DFT results

crystal	space group	case	method	remark	result	experimental value
Au5AgSe3	P21/m, no. 11	-	r2SCAN+rVV10	-	computed band gap Eg 0.00 eV	-
Mn9Ni3O16	P1, no. 1	-	r2SCAN+U	-	mass per unit volume 5.10 g/cm³; energy above the lowest-energy combination of other phases 13 meV per atom	-
Ga3Sc2N5	Cmc21, no. 36	-	r²SCAN	-	net magnetization 0.00 μB/atom	-
Ti2ZrCu4O8(010)	P2/m, no. 10	-	r²SCAN	may be polar	surface energy per unit area 1.25 J/m^2	-
Co6WSi	P-6m2, no. 187	-	r²SCAN	the magnetic order is undecided	maximum local moment m_max 1.30 Bohr magnetons; magnetisation μ0M 0.75 T; spin polarization ratio at the Fermi energy (absolute value) 7 %; ferromagnetic stabilization energy relative to the lowest competing magnetic order 3 meV per magnetic atom	-
Fe5CuN4	C2/m, no. 12	-	r²SCAN	-	net magnetization 0.00 μB/atom	-
AlNi3Mn4	Imm2, no. 44	-	r²SCAN	-	computed band gap Eg 0.00 eV	-
CsClO4 (cesium perchlorate)	I-4, no. 82	-	r²SCAN	-	mass per unit volume 3.36 g/cm³; energy above the lowest-energy combination of other phases 45 meV per atom; crystal binding energy relative to isolated atoms 2.95 eV per atom	CsClO4 (H0_2, Pnma): density = 3.327 g/cm³
Zr2As2Te	Immm, no. 71	-	r2SCAN+rVV10	-	average volume per atom 22.4 A^3/atom	-
Cr2SeS	P-6m2, no. 187	-	r²SCAN	the magnetic order is undecided	maximum local moment m_max 3.41 Bohr magnetons; magnetisation μ0M 0.00 T; spin polarization ratio at the Fermi energy (absolute value) 0.00 %	-
Sc3FeC4	Immm	-	r²SCAN	-	net magnetization 0.06 μB/atom	-
TiNi6O8	Fm-3m, no. 225	-	r2SCAN+U	-	average volume per atom 9.8 A^3/atom	-
Mn8Ti3Sc	R3m, no. 160	double counting: fixed, bands: r2scan, kelvin: 600	r2SCAN+DMFT at 600 K with a fixed double counting	-	magnetic-ion contribution to the states at the poorer edge of the DMFT gap (0 if there is no gap or a wide band sets it) 0.00 %	-
CsRbPbSn	C2/c	-	r2SCAN+rVV10	-	net magnetization 0.00 μB/atom	-
Fe3N (triiron nitride)	P4mm, no. 99	-	r²SCAN	-	net magnetization 0.00 μB/atom	Fe3N (P6322): saturation moment per atom = 1.5 μB (spontaneous magnetisation)
MnTi6Sb	Pm-3, no. 200	-	GGA-PBEsol	-	K0 121 GPa	-
TcMoTaHf3Ba6O18	Pm, no. 6	-	r²SCAN	-	ferromagnetic stabilization energy relative to the lowest competing magnetic order -78 meV per magnetic atom	-
La13CoPdBi10Te3	R3	-	r²SCAN	-	rigidity modulus 30 GPa; Young's modulus (Y) 75 GPa	-
monoclinic Nb6C5	C2/m, no. 12	spin polarisation off	r²SCAN	-	E_f -0.70 eV per atom	-
FeSiP3O11	R-3c, no. 167	-	PBEsol+DMFT at 600 K	-	relative spectral weight of the magnetic ions at the poorer edge of that gap 47 %	-
IrVO3	Pm	-	r2SCAN+U	the magnetic order is undecided	net magnetization 0.26 μB/atom	-
Zr2HfN4	Pnma, no. 62	-	r²SCAN	-	E_f -1.83 eV per atom	-
Er2FeNiC2	P42/mmc	-	r²SCAN	-	K0 139 GPa	-
monoclinic gallium sesquisulfide	-	spin polarisation off	r2SCAN+rVV10	-	average volume per atom 21.3 A^3/atom	Ga2S3 (Cc): volume = 21.34 Å³/atom (294 K, diffraction)